Simulation summary

formula & space group & system & observed & theory & result \\
\hline
BaLaCoO4 & I4mm & - & - & optB88-vdW & magnetization M 0.3 μB per atom \\
FeMoV2 & #225 & - & - & revTPSS & density of states within about 0.2 eV of the Fermi energy 0.486 states/eV per atom \\
Pt8NiAu & P4/m & - & - & PBEsol+SOC & calculated E_g 0.0 eV \\
LiY2Mg & #99 & - & - & PBEsol & elastic Debye temperature θ_D 256.5 K \\
Ga5As4Sb & #119 & - & - & r2SCAN & length of lattice vector a 4.079 angstrom; c 28.74 angstrom; crystallographic density D_x 5.348 g/cm³; average nearest-neighbour interatomic distance 2.483 angstrom \\
Rb4H4TeSSe2 & #8 & - & - & r2SCAN & static k value 6 \\
HgTl2SiSe4 & #121 & - & - & HSE06 & calculated E_g 1.5 eV \\
BeCd3S2Se2 & R3m & - & - & PBEsol & hole eff. mass (directional harmonic avg.) 0.318 mₑ; G_Hill 18.83 GPa; Hill Young's modulus E_H 51.15 GPa; single-crystal elastic constant C11 83.12 GPa; single-crystal elastic constant C12 43.72 GPa \\
Ba2YTaO6 (barium yttrium tantalate) & #12 & - & - & PBEsol & lowest zone-centre optic mode frequency (negative when imaginary) 36.50 cm-1; one-third of the trace of the high-frequency dielectric tensor 4.691; orientationally averaged refractive index in the long-wavelength limit 2.166 \\
zinc-blende magnesium telluride & - & +1% uniaxial strain along [001] & unstrained MgTe (P63mc): volume = 33.00 Å³/atom (diffraction) & LDA & cell volume per atom 33 Å³/atom \\
Sn3TiS6Te2 & #156 & -4.5% uniaxial strain along [11-20], other dimensions held & - & vdW-DF-cx & density of states within about 0.4 eV of the Fermi energy 0.314 states/eV per atom \\
Ga3InP3Sb & #156 & at 1 GPa & - & r2SCAN+rVV10+SOC & cell volume per atom 23 Å³/atom \\
Pb2In2KCs & #99 & - & - & SOGGA & G_Hill 8.26 GPa; Hill Young's modulus E_H 21.20 GPa; single-crystal elastic constant C11 37.56 GPa; single-crystal elastic constant C12 18.42 GPa; single-crystal elastic constant C13 8.89 GPa; single-crystal elastic constant C33 16.46 GPa \\
KNaCdS2 & I-4m2 & - & - & r2SCAN & crystallographic density D_x 3.090 g/cm³; average nearest-neighbour interatomic distance 2.830 angstrom; length of lattice vector a 4.325 angstrom; c 13.71 angstrom; mean bond length between the S site and its 4 nearest neighbours 2.634 angstrom \\
WTi4C4 & #87 & - & - & PBEsol & cell volume per atom 11 Å³/atom \\
RuLu & #221 & - & - & HSE06 & heat of formation -0.5 eV atom⁻¹ \\